DFT results

AlBiFe2O6 (R3) by r2SCAN meta-GGA => hole mass (harmonic mean over directions) 1.410 m_e, largest spin moment on one atom 3.959 μB
strontium monoselenide (Fm-3m), lattice fixed to that of CaSe by DFT (PBEsol) => static dielectric constant 10.0
Cd2ZnS3 (I-4m2) by Stillinger-Weber (force field) => bulk modulus 69 GPa
Al2AsSb (P3m1), -2% biaxial strain in the (0001) plane by PET-OMat-S (machine-learned potential) => energy relative to the unstrained cell 8.726 meV/atom, mean in-plane stress, positive in tension -2.679 GPa
AsNbSe4, nanosheet by HSE06 hybrid DFT (remark: doubtful) => work function 5.33 eV
NaAuC2N2 (R-3), external pressure of 2.5 GPa by DFT (PBEsol) => theoretical smallest direct gap 0.656 eV
manganous oxide (R-3m), -2% [11-20] uniaxial strain by DFT (PBEsol) => mean electron effective mass 0.33 electron masses
hexagonal close-packed osmium by DFT-LDA => volume 13.6 Å³ per atom [measured: volume 13.98 Å³/atom (diffraction)]
La2NiSiS6 (P4/mmm), external pressure of 15 GPa by r2SCAN meta-GGA => volume 17.0 Å³ per atom
ReMoO6 (P4212), -2% biaxial strain in the (100) plane by optB88-vdW => density of states within about 0.4 eV of the Fermi level 0.152 states/eV per atom
HfNbN2 (P4/mmm), +2% [100] uniaxial strain by PET-OMat-S (machine-learned potential) => energy relative to the unstrained cell 3.459 meV/atom, uniaxial stress, positive in tension 4.841 GPa
LuV4Sn2 (Pnnm) by DFT (PBE) => net magnetic moment 0.30 μB per atom
InAlTe2 (R-3m) by DFT (PBEsol) => theoretical band gap 0.00 eV
Ga2AlPAs2 (I-4m2) by PET-OMAD-S+D3(BJ) (machine-learned potential) => elastic constant C44 50.29 GPa
Co5Pd3 (P-6m2), -0.5% [0001] uniaxial strain by MEAM (force field) => energy relative to the unstrained cell 0.251 meV/atom, uniaxial stress, positive in tension -1.278 GPa
CoNiSi4 (R-3m) by r2SCAN meta-GGA => density of states within about 0.2 eV of the Fermi level 0.168 states/eV per atom